Calculated properties

DFT-r2SCAN predicts that Sr9In3O2 (P-3m1) has a largest atomic moment of 0.18 μB, a magnetisation of 0.00 T, a size of the spin polarisation at Fermi level of 0.00 % and a lead of parallel spins over the best other order of -7 meV per magnetic atom.
DFT-r2SCAN predicts that CoIr<sub>2</sub>Nb<sub>2</sub> (Cmmm, #65) has a largest atomic moment of 1.44 μB, a magnetisation of 0.00 T, a size of the spin polarisation at Fermi level of 0.00 % and a lead of parallel spins over the best other order of -22 meV per magnetic atom.
DFT-r2SCAN gives Ni<sub>7</sub>Ta<sub>6</sub> (R-3m, #166) a largest atomic moment of 0.50 μB, a magnetisation of 0.00 T, a size of the spin polarisation at Fermi level of 0.00 % and a lead of parallel spins over the best other order of -4 meV per magnetic atom.
DFT-r2SCAN predicts that B<sub>6</sub>Cr<sub>5</sub> (Cmmm, #65) has a largest atomic moment of 1.64 μB, a magnetisation of 0.00 T, a size of the spin polarisation at Fermi level of 0.00 % and a lead of parallel spins over the best other order of -65 meV per magnetic atom.
DFT-r2SCAN predicts that B<sub>2</sub>Co<sub>5</sub>Fe<sub>8</sub> (I4<sub>1</sub>/amd, #141) has a largest atomic moment of 3.10 μB, a magnetisation of 2.27 T, a size of the spin polarisation at Fermi level of 20 % and a lead of parallel spins over the best other order of 6 meV per magnetic atom.
DFT-r2SCAN gives Ti4Fe2O (Fd-3m) a largest atomic moment of 2.00 μB, a magnetisation of 0.18 T, a size of the spin polarisation at Fermi level of 6 % and a lead of parallel spins over the best other order of 30.3 meV per magnetic atom.
r²SCAN+U gives Fe<sub>2</sub>K<sub>2</sub>O<sub>6</sub>Si (P4<sub>3</sub>, #78) a largest atomic moment of 3.70 μB, a magnetisation of 0.00 T and a lead of parallel spins over the best other order of -210 meV per magnetic atom.
Experiment gives AlMn2V (Fm-3m) an ordered moment of 1.5 μB (for Mn, give or take 0.3, by neutron diffraction) and a saturation moment per atom of 0.455 μB (L2_1). DFT-r2SCAN predicts that AlMn<sub>2</sub>V (Fm-3m, #225) has a largest atomic moment of 3.29 μB, a magnetisation of 0.88 T and a size of the spin polarisation at Fermi level of 12 %.
DFT-r2SCAN gives CoSi<sub>3</sub>Ta<sub>8</sub> (P4/nnc, #126) (remark: the magnetic order is undecided) a largest atomic moment of 0.56 μB, a magnetisation of 0.00 T, a size of the spin polarisation at Fermi level of 0.00 % and a lead of parallel spins over the best other order of -3 meV per magnetic atom.
DFT-r2SCAN gives Ga<sub>2</sub>Mo<sub>4</sub>N (P4/mmm, #123) a largest atomic moment of 0.69 μB, a magnetisation of 0.00 T, a size of the spin polarisation at Fermi level of 0.00 % and a lead of parallel spins over the best other order of -14 meV per magnetic atom.
DFT-r2SCAN gives Ni4Be2Zn (I4mm) a largest atomic moment of 0.14 μB, a magnetisation of 0.03 T and a size of the spin polarisation at Fermi level of 19 %.
r²SCANh gives Na2FeAlO4 (P41) a largest atomic moment of 3.71 μB, a magnetisation of 0.00 T and a lead of parallel spins over the best other order of -175 meV per magnetic atom.
DFT-r2SCAN gives C<sub>5</sub>GaTi<sub>4</sub> (P3m1, #156) (remark: the magnetic order is undecided) a largest atomic moment of 0.22 μB, a magnetisation of 0.06 T, a size of the spin polarisation at Fermi level of 37 % and a lead of parallel spins over the best other order of 0.0 meV per magnetic atom.
In the lab, Co0.5Ni0.5 (alloy, Fm-3m) shows a saturation moment per atom of 1.14 μB. In the lab, CoNi (Fm-3m) shows an ordered moment of 1.8 μB (for Co, neutron diffraction). DFT-r2SCAN gives CoNi (Pmma, #51) a largest atomic moment of 2.04 μB, a magnetisation of 1.44 T, a size of the spin polarisation at Fermi level of 51 % and a lead of parallel spins over the best other order of 106 meV per magnetic atom.
DFT-r2SCAN gives V2MnFe (Fm-3m) a largest atomic moment of 2.89 μB, a magnetisation of 0.22 T and a size of the spin polarisation at Fermi level of 54 %.
DFT-r2SCAN predicts that Sc6Tl2O (Fm-3m) has a largest atomic moment of 0.32 μB, a magnetisation of 0.26 T, a size of the spin polarisation at Fermi level of 85 % and a lead of parallel spins over the best other order of 9 meV per magnetic atom.